Simulation summary

| Formula | Symmetry | Functional | Volume [Å³ per atom] | measured |
|---|---|---|---|---|
| Ba<sub>2</sub>Ag<sub>8</sub>ZnHg | P-6m2, no. 187 | mBEEF | 23.1 | - |
| BaSiN<sub>2</sub> | I-42d, no. 122 | HISS | 14.2 | BaSiN2 (Cmce): volume 15.09 Å³/atom (150 K, diffraction) |
| Ba2CuAl2 | R-3m | HSE | 33.9 | - |
| MnFeAl | Fmm2, no. 42 | PET-OMat-S (machine-learned potential) | 11.6 | - |